{"compound": "Ba2La2O5", "space_group": "Cmce, No. 64", "method": "HSE06", "theoretical smallest direct gap [eV]": 4.67, "ρ_calc [g/cc]": 6.75, "ΔE vs. competing phases [meV atom⁻¹]": 54}
{"compound": "ordered Ga0.5Al1.5O3", "space_group": "P-1, No. 2", "method": "HSE06", "theoretical smallest direct gap [eV]": 5.98, "theoretical electronic band gap E_g with SOC included [eV]": 5.81, "experimental value": "Ga0.5Al1.5O3 (alloy, R-3c): band gap 7.88 eV (film, XPS energy-loss onset)"}
{"compound": "Ca4SbAsO", "space_group": "I4mm, No. 107", "method": "HSE06", "theoretical smallest direct gap [eV]": 2.05, "theoretical electronic band gap E_g with SOC included [eV]": 1.66}
{"compound": "orthorhombic Sr2Ge", "space_group": "Pnma, No. 62", "method": "HSE06", "theoretical smallest direct gap [eV]": 0.80, "ρ_calc [g/cc]": 4.04, "ΔE vs. competing phases [meV atom⁻¹]": -52}